rhombohedral Ni₄GeSi₃ (No. 146), -3% (0001) biaxial strain | PET-OMat-S (machine-learned potential) | cell volume per atom: 11.7 Å^3/atom
monoclinic PtZrS₄ (No. 10), +3% strain along the [010] axis, no transverse cell relaxation | LDA | directionally averaged hole effective mass (harmonic mean): 0.510 m0
LaYAl2O6 (I-42m), -4.5% uniaxial strain along [001], other dimensions held | PBEsol | energy relative to the unstrained structure: 29.35 meV atom⁻¹ | σ (uniaxial, tension positive): -21.04 GPa
rhombohedral CrKSe₂ (No. 160) | PET-OMat-S (machine-learned potential) | ΔHf: -0.82 eV per atom
MoSi2-type Au₂Al | AM05 | lowest zone-centre optic mode frequency (negative when imaginary): 100.4 cm⁻¹
monoclinic PdPt₃GeSi₃ (No. 6) | r2SCAN | cell volume per atom: 15.3 Å^3/atom
CePd2Si2 (I4/mmm) | SevenNet-0 (machine-learned potential) | ΔHf: -0.92 eV per atom
cubic Na₃OI (No. 221), +1.2% (001) biaxial strain | PBE | calculated E_gap: 1.91 eV
orthorhombic Pb₂Cs₂Br₃I₃ (No. 25), fixed Cs₂Pb₂Cl₃I₃ cell | HSE06@PBE | calculated lowest direct bandgap: 1.930 eV [lab value: Pb2Cs2Br3I3 (alloy, Pnma): band gap 2.17 eV (film, 295 K, optical absorption)]
trigonal ZnPbSSe (No. 156) | PBEsol | conduction-band effective mass: 0.40 m0
monoclinic NiPt₃Ge₂Si₂ (No. 6), -0.8% (010) biaxial strain | PBE | lattice parameter a: 5.584 Å | lattice constant b: 3.644 Å | c: 6.005 Å | crystallographic density Dx: 11.49 g/cm3 | average nearest-neighbor distance: 2.408 Å | distance from germanium to the closest atom in its first coordination shell: 2.436 Å
monoclinic SnSi₃ (No. 6), fixed GeSi₃ cell | PBEsol | average nearest-neighbor distance: 2.312 Å | ⟨dNN⟩ (Sn site, 4-fold coordination): 2.493 Å
rhombohedral Hg₂Cd₂S₃Se (No. 160) | r2SCAN+rVV10 | ΔHf: -0.52 eV per atom
monoclinic MoVGe₄ (No. 11) | optB86b-vdW | electronic density of states near the Fermi level (within about 0.4 eV): 0.439 states/eV per atom
monoclinic Sn₂Sr₂As₃Cl₃ (No. 8) | rev-vdW-DF2 (remark: doubtful) | lattice constant b: 4.277 Å | c: 8.996 Å | average nearest-neighbor distance: 2.829 Å | distance from strontium to the closest atom in its first coordination shell: 2.827 Å | maximum first-shell bond length around strontium: 3.299 Å
Co2CuAl2 (I4/mmm) | PBE | resistivity–mean free path product in the basal plane: 9.437 10⁻¹⁶ Ω m² | ρλ figure of merit for c-axis transport: 16.71 10⁻¹⁶ Ω m²
hexagonal GaTlCo₄O₇ (No. 194) | r2SCAN | magnetic moment per atom: 0.00 Bohr magnetons per atom
monoclinic AlB₂N₂Sb (No. 8) | PBEsol | cell volume per atom: 14.8 Å^3/atom
tetragonal Hf₂SrBaO₆ (No. 123), [001]–[110] shear strain: +2.25% | LDA (remark: doubtful: the result may have an error that comes from the set-up or the analysis) | conduction-band effective mass: 0.45 m0
rhombohedral Be₃CdSSe₃ (No. 160) | PBEsol | bulk modulus B0: 74 GPa
orthorhombic NbTaMo₂O₈ (No. 35), -1.5% (001) biaxial strain | LDA | lattice parameter a: 6.771 Å | lattice constant b: 6.784 Å | c: 5.760 Å | crystallographic density Dx: 7.453 g/cm3 | average nearest-neighbor distance: 1.962 Å | distance from oxygen to the closest atom in its first coordination shell: 1.909 Å
tetragonal MgSnO₂ (No. 99) | PBE+D3(BJ) | crystallographic density Dx: 4.227 g/cm3 | average nearest-neighbor distance: 2.056 Å | lattice parameter a: 3.864 Å | c: 4.604 Å | ⟨dNN⟩ (Mg site, 4-fold coordination): 2.002 Å
tetragonal FeSb₂O₄ (No. 135) | LDA | magnetic moment per atom: 0.57 Bohr magnetons per atom
trigonal MoTiSSe₃ (No. 156), -3% (0001) biaxial strain | GFN1-xTB (tight binding) (remark: doubtful: it relaxed to a cell whose proportions differ from the given one's by over 8%) | cell volume per atom: 18.3 Å^3/atom